Calculated properties

sodium cyanide (NaCN) (space group Pnma) / DFT (PBEsol) / theoretical bandgap energy 5.83 eV
barium metaniobate (BaNb₂O₆) (space group C2/m), uniaxial strain ∥ [001]: -0.8% / HISS+SOC / theoretical bandgap energy 5.85 eV [experimental value: unstrained BaNb2O6 (C2221): band gap = 3.84 eV (powder, diffuse reflectance)]
WOF₃ (space group Cmcm), biaxially strained by +2.4% in the (100) plane / HISS+SOC / theoretical bandgap energy 0.00 eV
SrSnHgO₂Cl₂ (space group Cm) / DD-r2SCANH / theoretical bandgap energy 4.16 eV
Li₂YO₆I (space group R3̄), under 16 GPa pressure / mBEEF / theoretical bandgap energy 4.20 eV
cuprous oxide (Cu₂O) (space group Pn3̄m) / B3LYP / theoretical bandgap energy 2.52 eV [experimental value: band gap = 2.1 eV (298 K)]
4H-ZnS (space group P63mc) / B3PW91 / theoretical bandgap energy 3.72 eV [experimental value: band gap = 3.85 eV (4H)]
AgMn₂GaTe₄ (silver manganese gallium telluride) (space group I4̄2m), with the lattice vectors of AgMn₂InTe₄ / hybrid DFT (HSE06) / theoretical bandgap energy 2.04 eV
1T-vanadium disulfide (space group P3̄m1), strained +3.38% in shear between [112̄0] and [0001] / r2SCAN+D3(BJ) / theoretical bandgap energy 0.00 eV
CuPt-ordered GaAlAs2 (space group R3m), -0.75% biaxial strain in the (0001) plane / GW (G0W0@HSE06) / theoretical bandgap energy 2.09 eV
Zn₂ZrO₄ (zinc zirconium oxide) (space group C2/m) / DD-RSH-CAM / theoretical bandgap energy 6.06 eV
ordered SrGe₀.₅Si₀.₅N₂ (space group I4̄) / DFT (r2SCAN) / theoretical bandgap energy 4.01 eV
Ca₆TiO₈ (calcium titanium oxide) (space group Fm3̄m) / hybrid DFT (HSE06) / theoretical bandgap energy 5.20 eV
Y₃Au₂Ga intermetallic (space group P4/mmm), uniaxial strain ∥ [100]: -0.75% / hybrid DFT (HSE06) / theoretical bandgap energy 0.00 eV
GaAl5PAs5 (space group P3m1) / GW (G0W0@r2SCAN) / theoretical bandgap energy 2.18 eV
CaCuN (calcium copper nitride) (space group P4₂/mmc) / DFT (r2SCAN) / theoretical bandgap energy 0.54 eV
MgZnAl intermetallic (space group Imma) / r2SCAN-L / theoretical bandgap energy 0.00 eV
Fe₂CoNiPd₄P₄ (space group I4̄2m), strained +2.25% in shear between [100] and [001] / hybrid DFT (HSE06) / theoretical bandgap energy 0.00 eV
Ti3Mo2Si2C7 (space group R3m), -0.75% biaxial strain in the (0001) plane / DFT (PBEsol) / theoretical bandgap energy 0.00 eV
Cu₂GeS₂Te (space group Imm2), uniaxial strain ∥ [010]: +2% / HSE12s / theoretical bandgap energy 1.12 eV
zirconium diantimonide (ZrSb₂) (space group P4/nmm) / MS1 / theoretical bandgap energy 0.00 eV
chalcopyrite magnesium silicon arsenide (space group I4̄2d) / RS-DDH / theoretical bandgap energy 1.82 eV [experimental value: optical gap = 1.83 eV (at an unstated temperature)]
LaZnAs (lanthanum zinc arsenide) (space group P6₃/mmc) / r2SCAN+D3(BJ) / theoretical bandgap energy 0.00 eV
Cu₂Bi₂O₂SSe (space group P4mm), uniaxial strain ∥ [001]: -2.4% / HSE06+D3(BJ) / theoretical bandgap energy 1.36 eV [experimental value: unstrained BiCuOS0.5Se0.5 (alloy, P4/nmm): band gap = 0.89 eV (infrared diffuse reflectance)]
Zn₂SiTe₄ (space group I4̄2m) / hybrid DFT (HSE06) / theoretical bandgap energy 2.05 eV
Ta2NbWRu2 (space group Cmmm), +3% uniaxial strain along [001] / DFT-LDA / theoretical bandgap energy 0.00 eV
Au₅SiP (space group P4/mmm) / hybrid DFT (HSE06) / theoretical bandgap energy 0.00 eV
Zn₂SO (space group P4̄m2) / GLLB-SC / theoretical bandgap energy 1.63 eV [experimental value: ZnO0.5S0.5 (alloy): band gap = 2.6 eV (film)]
ordered In₀.₂₅Ga₀.₇₅P₀.₇₅Sb₀.₂₅ (space group P3m1) / hybrid DFT (HSE06) / theoretical bandgap energy 0.36 eV
ordered CaMnSn₀.₇₅Ge₀.₂₅ (space group I4mm), with the lattice vectors of Sr₄Mn₄Sn₃Ge / HSEsol / theoretical bandgap energy 0.00 eV
4H-silicon carbide (space group P6₃mc) / hybrid DFT (HSE06) / theoretical bandgap energy 3.22 eV [experimental value: band gap = 3.23 eV (4H, 300 K)]
Na2AgF3 (space group Immm) / hybrid DFT (HSE06) / theoretical bandgap energy 3.32 eV